Calculated properties

At the PBE level, Ag substituting for Si (site 2 of 4) in SiO2 (C2) (25% Ag) shows a total spin magnetic moment of the cell of 1 μB and a largest atomic spin magnetic moment of 0.299 μB.
At the PBE+D3(BJ) level, the (10-10) surface of wurtzite CdSe (P63mc) (14.9 Å film) shows a surface formation energy of 0.41 J/m2.
According to PBEsol, NbInN2 (P4/mmm) (remark: doubtful: the cell and its end members may not have kept one structure) has an enthalpy of mixing ΔH_mix from the Fm-3m end members InN and NbN of 290.4 meV/atom.
At the HSE03 level, the (100) face of tetragonal SrSnN2 (P4/nmm, tetragonal) (8.0 Å slab) shows a conduction band minimum below the vacuum level of 3.30 eV.
At the r2SCAN level, rock-salt HfC (Fm-3m) shows an atomic volume of 12.5 Å³/atom.
At the HSE06@PBE level, substitutional P on the N site (PN) (site 2 of 6) in trigonal Ga5AlN6 (P3m1, trigonal) (substitution level 1/24) shows a computed widest gap in the density of states around EF of 2.363 eV and a computed electronic gap between occupied and empty levels of 2.363 eV.
At the PBEsol level, the (100) surface of LuNi2B2C (I4/mmm) (5.1 Å film) shows a vacuum work function of 4.34 eV.
According to PBEsol, tetragonal LiBGeO4 (I-4, tetragonal) has a lattice constant a of 4.510 Å, a length of lattice vector c of 6.899 Å, a ρ_calc of 3.654 g cm⁻³, an average distance from each atom to its closest neighbor of 1.590 Å and a shortest interatomic distance d_min of 1.475 Å. In experiments on it, a = 4.502, c = 6.901 Å (diffraction).
According to PBEsol, monoclinic PdSeS (P2_1/c, monoclinic) has a shortest interatomic distance d_min of 2.110 Å.
According to PBEsol, monoclinic InGaAl4P4As2 (C2, monoclinic) has a computed widest gap in the density of states around EF of 1.330 eV and a computed electronic gap between occupied and empty levels of 1.330 eV.
According to PBE, the (110) face of cubic Pd (Fm-3m, cubic) (8.4 Å slab) has an average distance from each atom to its closest neighbor of 2.720 Å, a slab thickness d between the centres of the outermost atoms of 6.810 Å and a shortest interatomic distance d_min of 2.716 Å.
At the r2SCAN level, the (100) surface of In3PAsSb (Imm2) (10.9 Å film) shows a conduction band minimum below the vacuum level of 4.08 eV.
At the PBEsol level, a 2D sheet of Zn3SiGe2S9 shows a formation enthalpy of -0.43 eV per atom.
At the r2SCAN level, the (11-20) face of rhombohedral TiNbCN (R3m, rhombohedral) (9.2 Å slab) (remark: doubtful) shows an electronic density of states near the Fermi level (within about 0.2 eV) of 0.307 states/eV per atom.
According to PET-OMat-S (machine-learned potential), the (100) face of tetragonal Tl2NiSnTe4 (I-42m, tetragonal) (8.4 Å slab) has a surface formation energy of 0.10 J/m2.
At the PBE level, the (010) face of cotunnite-type CaH2 (Pnma, orthorhombic) (5.4 Å slab) shows a surface formation energy of 0.66 J/m2.
At the PBEsol level, VAu4 (I4/m) shows a net spin moment of 0.42 μB/atom. In experiments on VAu4 (I4/m), the saturation moment per atom is 0.2 μB (0 K, approximate value, ordered alloy).
According to PBE, monoclinic ordered Hg0.125Zn0.875S (Pm, monoclinic) has a lattice constant a of 6.749 Å, a b of 3.885 Å, a length of lattice vector c of 12.79 Å, a ρ_calc of 4.527 g cm⁻³, an average distance from each atom to its closest neighbor of 2.369 Å and an interaxial angle β in the conventional cell of 90.04 degrees.
According to PBE0@PBE, the (11-20) face of trigonal Zn3S2Se (P3m1, trigonal) (7.7 Å slab) has a computed bandgap of 4.14 eV.
According to optB88-vdW, the (0001) face of alpha-quartz GeO2 (P3_221, trigonal) (5.7 Å slab) has a surface formation energy of 1.76 J/m2.
At the PBEsol level, orthorhombic ordered W0.5Mo0.5Si2 (Cmmm, orthorhombic) shows an atomic volume of 13.4 Å³/atom.
At the WC level, the (11-20) face of ferroelectric LiTaO3 (10.4 Å slab) (remark: doubtful: it includes the strain energy of another functional's geometry) shows a surface formation energy of 1.44 J/m2.
At the PBEsol level, a neutral missing Mn atom (VMn) in CsCl-type MnPd (supercell size: 32 atoms) shows an electronic density of states near the Fermi level (within about 0.4 eV) of 0.566 states/eV per atom, a spin polarization near the Fermi level of -2.51 %, a total spin magnetic moment of the cell of 4.221 μB and a largest atomic spin magnetic moment of 3.804 μB.
At the r2SCAN+rVV10 level, CrTaO4 (I41md) shows a largest atomic spin magnetic moment of 2.415 μB.
At the r2SCAN level, neutral antisite Sb on the As sublattice (SbAs) in tetragonal ordered AlAs0.25Sb0.75 (I-42m, tetragonal) (32-atom supercell, referenced to the pure elements) shows a formation enthalpy of 0.73 eV.
According to PBEsol, the (0001) face of β-Si3N4 (5.9 Å slab) (remark: doubtful: it includes the strain energy of another functional's geometry) has a surface formation energy of 2.77 J/m2. Measurements on Si3N4 (phase not stated) find a mean surface energy of 1.8 J/m² (clean powder surface).
According to PBEsol, monoclinic Pt6LiPd3 (Pm, monoclinic) has a formation enthalpy of -0.16 eV per atom.
At the r2SCAN level, L12 Ag3Au (Pm-3m) (remark: doubtful: it includes the strain energy of another functional's geometry) shows an enthalpy of mixing ΔH_mix with respect to pure Fm-3m gold and Fm-3m silver of -61.41 meV/atom.
According to PBE, the (001) face of cubic GaTa4Se8 (F-43m, cubic) (15.5 Å slab) has an electronic density of states near the Fermi level (within about 0.2 eV) of 0.368 states/eV per atom.
According to PBE, a film with its surfaces parallel to the (001) planes of MnP (ca. 9 Å thick, outermost phosphorus exchanged for arsenic) has an electronic density of states near the Fermi level (within about 0.2 eV) of 0.686 states/eV per atom, a spin polarization near the Fermi level of -16.13 % and a largest atomic spin magnetic moment of 2.413 μB.
According to WC, tetragonal Zr2CN (P4/mmm, tetragonal) has an electronic density of states near the Fermi level (within about 0.2 eV) of 0.255 states/eV per atom and a ⟨vF⟩ of 7.886 10⁵ m/s.
At the PBE level, the (110) face of tetragonal MnFeNi2 (P4mm, tetragonal) (5.2 Å slab) shows a vacuum work function of 4.46 eV.